Calculated properties

Q: What does hybrid DFT (HSE06) give for the (100) Si₃Ge₂Sn surface in Imm2 (6.1 Å film, hydrogen-capped)?
A: The calculated band gap is 1.79 eV.

Task: estimate the DFT (r2SCAN) result for the (100) surface plane of RuPdGe₂ (ruthenium palladium germanide) in P2₁ (4.8 Å film).
Answer: calculated band gap 0.17 eV

Q: What does DFT (r2SCAN) give for the (100) zirconium titanate surface in Pmma (3.9 Å film)?
A: The calculated band gap is 3.27 eV.
As measured, bulk ZrTiO4 (alloy, Pbcn) has a band gap of 3.65 eV (diffuse reflectance at room temperature).

Q: What does HSE06@PBE give for the (101̄0) surface plane of Ga₃AlIn₂N₆ (gallium aluminum indium nitride) in P31m (4.9 Å film)?
A: The calculated band gap is 1.86 eV.

Task: estimate the vdW-DF result for KLiBi₂O₆ (potassium lithium bismuth oxide) in R32 (remark: doubtful: the gap is so narrow that the bands may be crossed or inverted).
Answer: calculated band gap 0.08 eV

Q: What does DFT (r2SCAN) give for Y4Pt4Sn3Ge in P-43m?
A: The calculated band gap is 0.00 eV.

Q: What does HSE06@PBE give for Bi4O4TeSe in Cmmm?
A: The calculated band gap is 0.75 eV.

Q: What does hybrid DFT (HSE06) give for the (110) SnGeTe₂ surface in P4/mmm (12.2 Å film)?
A: The calculated band gap is 0.69 eV.

Q: What does HSE06@PBE give for the (112̄0) wurtzite magnesium selenide surface in P6₃mc (6.3 Å film)?
A: The calculated band gap is 3.73 eV.
Experimentally, bulk MgSe (zinc blende, F-43m) has a band gap of 4.05 eV (300 K).

Q: What does DFT (LDA) give for the (001) NaCl-type baria surface (5.5 Å film)?
A: The calculated band gap is 1.97 eV.
In the lab, bulk BaO (NaCl structure, Fm-3m) shows a band gap of 3.98 eV (2 K, direct, at X).

Task: estimate the LAK result for BST 50/50 in P4/mmm.
Answer: calculated band gap 2.49 eV
When Ba0.5Sr0.5TiO3 (alloy, Pm-3m) is measured, the optical gap is 3.2 eV (film, spin-coated at 8000 rpm on Si(100), annealed 850 C, reflectance Tauc plot).

Q: What does PW91 give for the (11-20) surface of In2GaSbAs2 in P3m1 (8.6 Å film)?
A: The calculated band gap is 0.90 eV.